1. CsCl-type GdAg (Pm-3m): r²SCAN volume 24.5 Å³ per atom [lab value: volume = 24.76 Å³/atom (diffraction)]
2. NbMoNi6 (Pmm2): r²SCAN volume 11.8 Å³ per atom
3. Si2H5O(OH) (P1): r²SCAN+D4 volume 11.6 Å³ per atom
4. TlTiWO5F (Ima2): GGA-PBEsol volume 15.3 Å³ per atom
5. LaAcNiO4 (I4mm): r²SCAN+U+rVV10 volume 13.9 Å³ per atom
6. Bi2ICl (C2/m): r²SCAN+rVV10 volume 35.3 Å³ per atom
7. Ho3Au3Bi4 (I-43d): GGA-PBE volume 26.1 Å³ per atom
8. BaCaBe4N4 (I422): r²SCAN+rVV10 volume 12.1 Å³ per atom
9. KSrUTe3 (C2/m): GGA-PBE volume 37.1 Å³ per atom
10. Li13Cr5O18 (C2): r²SCAN+U+rVV10 volume 8.2 Å³ per atom
11. BaMg2Si2 (I4/mmm): r²SCAN volume 23.8 Å³ per atom [lab value: volume = 23.98 Å³/atom (diffraction)]
12. Cs3CoF5 (P-43m): r²SCAN volume 25.2 Å³ per atom
13. ThRu3B2 (P6/mmm): r²SCAN volume 13.5 Å³ per atom [lab value: volume = 13.54 Å³/atom (diffraction)]
14. NbNS4 (P-1): vdW-DF-cx volume 22.6 Å³ per atom
15. Ac2MgFeO6 (C2/m): r²SCAN+U volume 12.4 Å³ per atom
16. KFe(SO4)2·H2O (P21/m): r²SCAN+rVV10 volume 11.6 Å³ per atom [lab value: volume = 11.94 Å³/atom (diffraction)]